crystal & symmetry & case & expt. & method & calculated band-gap energy [eV] \\
\hline
V3Mo3Si2 & R32 & - & - & HSE06 hybrid DFT & 0.0 \\
monoclinic ordered PbSe$_{0.5}$Te$_{0.5}$ & C2/m & - & PbSe0.5Te0.5 (alloy, Fm-3m): band gap = 0.3 eV (300 K, optical gap) & HSE06 hybrid DFT & 1.0 \\
rhombohedral Nb$_3$Mo$_3$PbGe & R3 & - & - & HSE12 & 0.0 \\
MnAsSe & - & film with its surfaces parallel to the (001) planes, thickness ≈ 8 Å, indices referred to the ordered cell, P substituted for the outermost As & - & DFT (PBEsol) & 0.0 \\